DFT results

Compound	Symmetry	System	Theory	Atomic volume [Å³/atom]	experimental value
tetragonal LiBiHf2O6	I-42m	-	MACE-MPA-0 (machine-learned potential)	13.3	-
alpha-lithium aluminate	R-3m	at 3 GPa	r²SCAN+D3(BJ)	7.8	LiAlO2 (P41212) at ambient pressure: volume = 10.43 Å³/atom (345 K, diffraction)